Calculated properties

Q: What does MACE-MPA-0 (machine-learned potential) give for trigonal MoTa<sub>5</sub> (P-3m1, no. 164)?
A: The lowest q = 0 optical phonon frequency ν<sub>opt</sub> (minus sign if imaginary) is 99.11 cm-1.

Q: What does DFT-PBEsol give for tetragonal Ba<sub>2</sub>Se<sub>2</sub>Te (I4/mmm, no. 139)?
A: The lowest q = 0 optical phonon frequency ν<sub>opt</sub> (minus sign if imaginary) is 23.67 cm-1.

Q: What does DFT (r2SCAN) give for rhombohedral CrNa<sub>2</sub>O<sub>4</sub> (R-3, no. 148) ((0001) biaxial strain, ε = -0.5%)?
A: The lowest q = 0 optical phonon frequency ν<sub>opt</sub> (minus sign if imaginary) is 52.46 cm-1, the one-third of the trace of the high-frequency dielectric tensor is 2.566, the long-wavelength refractive index n<sub>∞</sub> averaged over polarisation directions is 1.602 and the birefringence Δn (n<sub>e</sub> − n<sub>o</sub>) is 0.004.
Measurements on unstrained CrNa2O4 (Cmcm) find a refractive index of 1.765 (powder, at 589 nm, least principal value, grain immersion in white light).

Task: estimate the MACE-MPA-0 (machine-learned potential) result for orthorhombic Al<sub>4</sub>Co<sub>2</sub>NiRu (Pmm2, no. 25).
Answer: lowest q = 0 optical phonon frequency ν<sub>opt</sub> (minus sign if imaginary) 121.0 cm-1

Task: estimate the r2SCAN+D3(BJ) result for C2As2O6S2 (C2/c) (at 6 GPa).
Answer: lowest q = 0 optical phonon frequency ν<sub>opt</sub> (minus sign if imaginary) 34.46 cm-1

Q: What does rVV10 give for triclinic C<sub>10</sub>H<sub>2</sub>CuF<sub>12</sub>O<sub>4</sub> (P-1, no. 2) (at 3 gigapascals)?
A: The lowest q = 0 optical phonon frequency ν<sub>opt</sub> (minus sign if imaginary) is 45.84 cm-1.

Task: estimate the DFT-PBEsol result for cubic CoIr<sub>7</sub> (Fm-3m, no. 225).
Answer: lowest q = 0 optical phonon frequency ν<sub>opt</sub> (minus sign if imaginary) 91.79 cm-1

Task: estimate the DFT-PBEsol result for orthoenstatite-type GeMgO<sub>3</sub> ((001) biaxial strain, ε = -2.25%).
Answer: lowest q = 0 optical phonon frequency ν<sub>opt</sub> (minus sign if imaginary) 54.66 cm-1

Task: estimate the DFT (r2SCAN) result for rhombohedral Al<sub>6</sub>O (R-3m, no. 166).
Answer: lowest q = 0 optical phonon frequency ν<sub>opt</sub> (minus sign if imaginary) 99.60 cm-1

Q: What does DFT (r2SCAN) give for Au2GeSe3 (Cm)?
A: The lowest q = 0 optical phonon frequency ν<sub>opt</sub> (minus sign if imaginary) is -44.01 cm-1.

Q: What does SevenNet-l3i5 (machine-learned potential) give for tetragonal F<sub>2</sub>OPu<sub>2</sub>S (P-4m2, no. 115)?
A: The lowest q = 0 optical phonon frequency ν<sub>opt</sub> (minus sign if imaginary) is -158.1 cm-1.

Task: estimate the r2SCAN+rVV10 result for Ca2Ag2STeF2 (P4mm).
Answer: lowest q = 0 optical phonon frequency ν<sub>opt</sub> (minus sign if imaginary) 40.70 cm-1

Q: What does PET-OMat-S (machine-learned potential) give for CrPt4RhP (P4/mmm)?
A: The lowest q = 0 optical phonon frequency ν<sub>opt</sub> (minus sign if imaginary) is 66.40 cm-1.

Task: estimate the DFT-PBEsol result for L10 FeNi (P4/mmm, no. 123) (under uniaxial strain of +0.75% in the [110] direction).
Answer: lowest q = 0 optical phonon frequency ν<sub>opt</sub> (minus sign if imaginary) 210.6 cm-1

Q: What does PET-OMat-S (machine-learned potential) give for orthorhombic Ge<sub>8</sub>V<sub>3</sub>W (Immm, no. 71)?
A: The lowest q = 0 optical phonon frequency ν<sub>opt</sub> (minus sign if imaginary) is 115.3 cm-1.

Q: What does DFT-PBEsol give for trigonal Ba<sub>3</sub>Fe<sub>2</sub>GeO<sub>9</sub> (P-3m1, no. 164)?
A: The lowest q = 0 optical phonon frequency ν<sub>opt</sub> (minus sign if imaginary) is -188.3 cm-1.

Task: estimate the DFT (LDA) result for a two-dimensional (2D) nanosheet of S<sub>2</sub>Ti.
Answer: lowest q = 0 optical phonon frequency ν<sub>opt</sub> (minus sign if imaginary) 163.0 cm-1

Q: What does PET-OMat-S (machine-learned potential) give for orthorhombic AuS<sub>3</sub>ScSn (Cmcm, no. 63)?
A: The lowest q = 0 optical phonon frequency ν<sub>opt</sub> (minus sign if imaginary) is 22.43 cm-1.

Task: estimate the r2SCAN+D3(BJ) result for monoclinic C<sub>18</sub>H<sub>10</sub>Cl<sub>2</sub>N<sub>2</sub>O<sub>4</sub> (P2<sub>1</sub>/c, no. 14) (at 3 gigapascals).
Answer: lowest q = 0 optical phonon frequency ν<sub>opt</sub> (minus sign if imaginary) 52.50 cm-1

Task: estimate the PET-OMAD-S (machine-learned potential) result for monoclinic Cu<sub>4</sub>SSeSn<sub>2</sub>Te<sub>4</sub> (Cm, no. 8).
Answer: lowest q = 0 optical phonon frequency ν<sub>opt</sub> (minus sign if imaginary) 32.48 cm-1

Task: estimate the MACE-MPA-0 (machine-learned potential) result for CaBi3Fe3TiO12 (R3).
Answer: lowest q = 0 optical phonon frequency ν<sub>opt</sub> (minus sign if imaginary) 55.81 cm-1

Task: estimate the DFT-PBEsol result for hexagonal PdS (P6<sub>3</sub>/mmc, no. 194) ((0001) biaxial strain, ε = +2%).
Answer: lowest q = 0 optical phonon frequency ν<sub>opt</sub> (minus sign if imaginary) 72.14 cm-1

Task: estimate the SevenNet-0 (machine-learned potential) result for tetragonal Ir<sub>6</sub>NiRu (P4/mmm, no. 123).
Answer: lowest q = 0 optical phonon frequency ν<sub>opt</sub> (minus sign if imaginary) 37.35 cm-1

Q: What does EAM (force field) give for orthorhombic Ag<sub>3</sub>Co<sub>3</sub>W<sub>2</sub> (Amm2, no. 38)?
A: The lowest q = 0 optical phonon frequency ν<sub>opt</sub> (minus sign if imaginary) is -116.8 cm-1.